Computed values

Formula & Space group & Case & Method & Computed bandgap energy [eV] & lab value \\
\hline
MgGeN2 & R3m & +1.5% biaxial strain in the (0001) plane, other dimensions held & r2SCAN meta-GGA & 0.44 & MgGeN2 (Pna21): band gap 4.28 eV (film, optical transmittance) \\
rhombohedral NaLiP₂F₁₂ & R3̄m & - & HSE06@PBE & 9.60 & - \\
orthorhombic WMo & Cmmm & -4.5% (001) biaxial strain, out-of-plane dimension fixed & DFT-LDA & 0.00 & - \\
LiNbS3 & R-3 & +0.75% uniaxial strain along [1-100] & HSE06@PBE & 1.88 & - \\
tetragonal WReO₆ & P4/mmm & 2.5 GPa & vdW-DF-cx & 0.00 & - \\
trigonal CdZnO₂ & P3m1 & uniaxial strain ε = -2% along [0001] & DFT-LDA & 0.00 & - \\
AuGaSTe & R3m & on the lattice of AuInSTe & AM05 & 0.00 & - \\
Pd3Ni3GeSi2 & Pm & - & WC & 0.00 & - \\
rhombohedral Cd₂Zn₂S₃Se & R3m & uniaxial strain ε = +3% along [0001] & r2SCAN meta-GGA & 0.76 & - \\
orthorhombic In₄Sb₃Bi & Pmm2 & - & DFT (PBE) & 0.00 & - \\
LiNbO2 & P63/mmc & +1% biaxial strain in the (0001) plane & HSE06@PBE & 2.31 & - \\
cubic Sn₃Si₅ & P4̄3m & uniaxial strain ε = +2.4% along [111] & DFT (PBEsol) & 0.27 & - \\